Simulation summary

[HSE06+D3(BJ)] Mo4Se6TeS (P1, No. 1): formation energy = -0.60 eV per atom
[HSE06+D3(BJ)] Cu3BiO4 (P63/mmc, No. 194) (remark: doubtful): net magnetic moment = 0.25 μB per atom
[HSE06] LuGaB2O6 (R-3, No. 148): computed smallest direct gap = 7.042 eV
[HSE06] CrB-type ScSi, at 8 GPa: computed band gap = 0.00 eV [experiment: ScSi (Cmcm) at ambient pressure: band gap = 0 eV (metallic, no gap)]
[r2SCAN] Sc2TiNbGe2 (P-4m2, No. 115): formation energy = -0.78 eV per atom
[PBEsol] MgWN2 (P63/mmc): volume = 9.6 Å³ per atom
[HSE06+D3] CdI2-type NiO2, uniaxial strain ε = +1.5% along [0001]: volume = 10.2 Å³ per atom
[MACE-MPA-0 (machine-learned potential)] Al3As2Sb (Immm): bulk modulus = 69 GPa
[PET-OMat-S (machine-learned potential)] Hf3Al (Pm-3n, No. 223): bulk modulus = 108 GPa
[LDA] Ge2Bi2S5 (P-3m1, No. 164), +1.2% biaxial strain parallel to (0001): volume = 22.1 Å³ per atom
[HSE06] CuMoO4 (C2/c, No. 15): largest spin moment on one atom = 0.741 μB
[HISS] ReIr3 (P63/mmc, No. 194): volume = 13.9 Å³ per atom
[r2SCAN+D3(BJ)] stibnite Sb2S3 (Pnma): volume = 24.5 Å³ per atom [experiment: volume = 24.33 Å³/atom (225 K, diffraction)]
[MGGAC] Ti6Al3C2N (P6322), +1.5% biaxial strain in the (0001) plane, other dimensions held: computed band gap = 0.00 eV
[r2SCAN+D3(BJ)] BiSbSeTe2 (C2, No. 5): hole mass (harmonic mean over directions) = 0.409 m_e
[SCAN] Hf2TaMn3 (R-3m, No. 166): net magnetic moment = 0.70 μB per atom
[rev-vdW-DF2] W2Re2S5Te3 (P3m1, No. 156), -1% biaxial strain parallel to (0001): volume = 19.7 Å³ per atom
[PBEsol] La2Ni3Pd4 (Fmmm, No. 69): volume = 16.5 Å³ per atom
[SevenNet-0 (machine-learned potential)] Sc2IrCoGa4 (Amm2): volume = 16.3 Å³ per atom
[PBEsol] Cd2Sn2PSb3 (C2, No. 5), -1.2% biaxial strain parallel to (001): energy relative to the unstrained cell = 2.209 meV/atom, mean in-plane stress, positive in tension = -0.881 GPa
[vdW-DF-C09] IrAgPtNiAl4 (Pmmm, No. 47): density of states within about 0.2 eV of the Fermi level = 0.324 states/eV per atom
[PET-OMAD-S (machine-learned potential)] InBi (P-6m2), -1% uniaxial strain along [0001] (remark: doubtful: it relaxed to a cell whose proportions differ from the given one's by over 8%): energy relative to the unstrained cell = 0.463 meV/atom, uniaxial stress, positive in tension = -0.505 GPa
[mBEEF] MnNi5Al4 (P4/mmm, No. 123): net magnetic moment = 0.46 μB per atom
[r2SCAN] Tl4CdHgSi2Se8 (P-42m, No. 111), same cell size and shape as Tl4CdHgSi2Te8: onset of strong absorption (10 per μm) = 1.940 eV, reflectance at 589 nm = 28.14 %, refractive index at 589 nm = 3.105, refractive index at 193 nm = 1.695, extinction coefficient at 193 nm = 1.595
[r2SCAN-L] AlPd6Te (P4/mmm, No. 123): density of states within about 0.2 eV of the Fermi level = 0.604 states/eV per atom
[PBEsol] thortveitite-type Mn2V2O7, -0.8% biaxial strain parallel to (001) (remark: doubtful: it relaxed to a cell whose proportions differ from the given one's by over 8%): volume = 11.9 Å³ per atom [experiment: unstrained Mn2V2O7 (C2/m): volume = 12.85 Å³/atom (diffraction)]
[PET-OMAD-S (machine-learned potential)] KSb (P21/c, No. 14): formation energy = -0.42 eV per atom [experiment: formation enthalpy = -83 kJ/mol (298 K, thermochemical tables)]
[r2SCAN] Mg2Ga2O5 (P63/mmc, No. 194): computed band gap = 3.11 eV
[r2SCAN] Nb4CdGaC2 (P-6m2, No. 187), same cell size and shape as Nb4InGaC2: mean distance to the nearest neighbour = 2.366 Å, mean distance from the Cd site to its 12 nearest neighbours = 3.112 Å
[r2SCAN] Sn5ZnSe3Te3 (P3m1, No. 156): density = 4.877 g/cm³, mean distance to the nearest neighbour = 2.825 Å, lattice constant a = 5.112 Å, lattice constant c = 19.24 Å, mean distance from the Sn site to its 4 nearest neighbours = 2.961 Å
[r2SCAN] BaPbSn2O6 (Amm2, No. 38), ε_biax = +1% in the (001) plane, all other strains zero: mean distance to the nearest neighbour = 2.186 Å, shortest distance from Ba to its first shell of neighbours = 2.834 Å, longest distance from Ba to its first shell of neighbours = 3.118 Å
[LDA] IrCoSi (P4/nmm, No. 129): volume = 11.9 Å³ per atom